First-principles data

strontium peroxide (space group I4/mmm, tetragonal)
functional: GW (G0W0 from PBE)
calculated band-gap energy: 5.2 eV

zircon-type bismuth vanadate, -2.4% uniaxial deformation along [110]
functional: GGA-PBE
static k value: 47
measured: unstrained BiVO4 (monoclinic scheelite): static permittivity = 68 (ceramic, at microwave frequency)

TiZr2HfO8 (space group Pm, monoclinic)
functional: GW (G0W0 from PBE)
calculated band-gap energy: 5.6 eV

GaInN2 (space group Pmc21, orthorhombic), uniaxial [010] strain of +1.5%, laterally clamped
functional: PET-MAD-S 1.6 (machine-learned potential)
strain-induced change in total energy: 2.573 meV/atom
longitudinal stress in uniaxial tension (+) or compression (−): 4.089 GPa

PdK2C2 (space group P-3m1, trigonal), +1.2% uniaxial deformation along [0001]
functional: GGA-PBE
strain-induced change in total energy: 2.231 meV/atom
longitudinal stress in uniaxial tension (+) or compression (−): 2.741 GPa

NiIrV2Si2 (space group R3m, rhombohedral)
functional: GGA-PBEsol
formation energy from the elements: -0.2 eV/atom

MoW2Si6 (space group C222, orthorhombic), +3% biaxial strain parallel to (001), zero out-of-plane strain
functional: CHGNet 0.3.0 (machine-learned potential)
lowest zone-center optical phonon frequency (negative if imaginary): 31.22 cm^-1

coesite (silica), ε_biax = -1.5% in the (001) plane
functional: GGA-PBEsol
V/N: 11 Å³/atom
measured: unstrained SiO2 (C2/c): volume = 12.71 Å³/atom (diffraction)

YSnSbTe4, 2D sheet, cell parameters taken from SnBiSbTe4
functional: revTPSS
remark: doubtful
electron affinity (EA): 5.3 eV

CdPbSeTe (space group R3m, rhombohedral)
functional: HSE06
calculated smallest valence-to-conduction band gap at the same k-point: 1.230 eV

CdHgIn2Al2O8 (space group Pm), -2.4% biaxial strain in the (001) plane, other dimensions held
functional: GGA-PBE
strain-induced change in total energy: 15.38 meV/atom
average in-plane stress (tensile positive): -8.237 GPa

SnC (space group P3m1)
functional: GGA-PBE
total energy with respect to the P63mc structure: 0.27 meV/atom